Ti-Ta-Mo-Rh compound TiTaMoRh [No. 216] by HSE06 hybrid DFT -> calculated E$_g$ 0.0 eV
α-SnS [Pnma], at 2 GPa by optB88-vdW -> calculated E$_g$ 0.7 eV; vs measured: SnS (Pnma) at ambient pressure: band gap = 1.1 eV
Cu-Pd-Ni compound CuPdNi$_2$ [No. 10] by BLYP+SOC -> calculated E$_g$ 0.0 eV
RbLaHgBr6 [P312], at 1 GPa by HSEsol -> calculated E$_g$ 3.2 eV
wurtz-stannite CdAg$_2$SiS$_4$, biaxial ε$_∥$ = +2.4%, (010) plane by DD-PBE0 -> calculated E$_g$ 2.3 eV; vs measured: unstrained CdAg2SiS4 (Pmn21): band gap = 2.56 eV (powder, diffuse reflectance)
Ba3Sc2ZrO9 [P-3m1] by DFT-LDA -> calculated E$_g$ 0.0 eV
Zr-Rh-Ni compound ZrRh$_2$Ni [No. 123] by DFT (PBEsol) -> calculated E$_g$ 0.0 eV
LuAlNb2O8 [Cm] by HSE06 hybrid DFT -> calculated E$_g$ 4.8 eV
CoTe5 [P2/m], at 3 GPa by HISS -> calculated E$_g$ 0.0 eV
lithium barium ruthenium oxide (LiBa$_2$RuO$_6$) [No. 225] by vdW-DF-C09 -> calculated E$_g$ 0.0 eV
Zn$_2$MgC$_3$N$_6$ [No. 12] by GW (G0W0@PBE) -> calculated E$_g$ 4.2 eV
SiO$_2$ [No. 5], -1.5% [100] uniaxial strain by DFT (PBEsol) -> calculated E$_g$ 5.8 eV; vs measured: unstrained SiO2 (phase not stated): band gap = 9.0 eV (indirect)
delafossite YCuO2 [R-3m], +3% shear strain between [11-20] and [1-100] by HSE06 hybrid DFT -> calculated E$_g$ 3.9 eV; vs measured: unstrained YCuO2 (phase not stated): optical gap = 3.5 eV
CsRbPtH2 [R3m] by HSE06 hybrid DFT -> calculated E$_g$ 3.2 eV
Y-Pd-Zn compound Y$_3$Pd$_2$Zn [No. 123] by HSE06 hybrid DFT -> calculated E$_g$ 0.0 eV
Mg-Ti-Ni compound MgTiNi$_4$ [No. 216], at the lattice parameters of MgHfNi$_4$ by HSE06 hybrid DFT -> calculated E$_g$ 0.0 eV
Ti-Ni-Co-Al compound TiNiCoAl [No. 216] by HSE06 hybrid DFT -> calculated E$_g$ 0.0 eV
stannite ZnAg$_2$SiSe$_4$ by sX-LDA -> calculated E$_g$ 1.3 eV
rhombohedral Al$_4$C$_3$, -0.5% [1-100] uniaxial strain by DFT-LDA -> calculated E$_g$ 1.2 eV; vs measured: unstrained Al4C3 (R-3m): band gap = 2.3 eV (single crystal, optical absorption)
beta-HgI$_2$, at p = 0.5 GPa by DD-PBE0 -> calculated E$_g$ 3.4 eV; vs measured: HgI2 (β, Cmc21) at ambient pressure: band gap = 2.39 eV
Sc-Rh-Ni compound Sc$_3$RhNi$_2$ [No. 123] by rev-vdW-DF2 -> calculated E$_g$ 0.0 eV
Sr$_2$Ge$_4$Te$_5$S [No. 12] by DFT-LDA -> calculated E$_g$ 0.8 eV
Al$_4$Ga$_3$P$_3$As$_4$ [No. 160] by HSE06 hybrid DFT -> calculated E$_g$ 1.9 eV
tin magnesium selenide (SnMgSe$_2$) [No. 186], -0.8% [1-100] uniaxial strain by rSCAN -> calculated E$_g$ 1.1 eV
gallium aluminum nitride (Ga$_5$AlN$_6$) [No. 65], biaxial ε$_∥$ = -1%, (001) plane by HISS -> calculated E$_g$ 2.6 eV
rubidium gallium oxide (RbGaO$_2$) [No. 122] by SCAN -> calculated E$_g$ 3.7 eV
Cd3Sb2S4Te2 [R-3m] by HISS+SOC -> calculated E$_g$ 1.0 eV
Al2CO [R-3m], at 3 GPa by HSE06 hybrid DFT -> calculated E$_g$ 1.8 eV
1T-TaS2 [P-3m1] by sX-LDA -> calculated E$_g$ 0.0 eV
francium potassium iodide (FrKI$_2$) [No. 166], biaxial ε$_∥$ = -3%, (0001) plane by HSE06 hybrid DFT -> calculated E$_g$ 4.6 eV
calcium indium aluminum sulfide (CaInAlS$_4$) [No. 63] by r2SCAN+rVV10 -> calculated E$_g$ 1.9 eV
LiY2C3O9F [P-6m2] by TASK -> calculated E$_g$ 5.4 eV